Computed values

MgCd2Zn2S5 (R3m)
functional: PET-OMat-S (machine-learned potential)
elastic stiffness constant C44: 19.71 GPa
Poisson's ratio (Voigt–Reuss–Hill average): 0.328
polycrystalline longitudinal sound velocity: 4.756 km/s
speed of sound (shear waves, polycrystal): 2.405 km/s
θ_D from elastic constants: 281.9 K

Al4 As4 Cd1 S1 (R3m, no. 160)
functional: PET-OMat-S (machine-learned potential)
elastic stiffness constant C44: 30.04 GPa
Poisson's ratio (Voigt–Reuss–Hill average): 0.269
polycrystalline longitudinal sound velocity: 5.353 km/s
speed of sound (shear waves, polycrystal): 3.008 km/s
θ_D from elastic constants: 345.6 K

La2HgSnO6 (R-3)
functional: SevenNet-l3i5 (machine-learned potential)
elastic stiffness constant C44: 13.71 GPa
Poisson's ratio (Voigt–Reuss–Hill average): 0.406
polycrystalline longitudinal sound velocity: 3.847 km/s
speed of sound (shear waves, polycrystal): 1.531 km/s
θ_D from elastic constants: 206.0 K

rock-salt HfN (Fm-3m)
functional: AM05
elastic stiffness constant C44: 127.6 GPa
Poisson's ratio (Voigt–Reuss–Hill average): 0.252
polycrystalline longitudinal sound velocity: 6.093 km/s
speed of sound (shear waves, polycrystal): 3.509 km/s
θ_D from elastic constants: 517.3 K
experimental value: C44 150 GPa (295 K, neutron scattering), Poisson's ratio 0.25 (cubic), Debye temperature 291 K (NaCl type, 298 K, diffraction, X-ray Debye-Waller factors)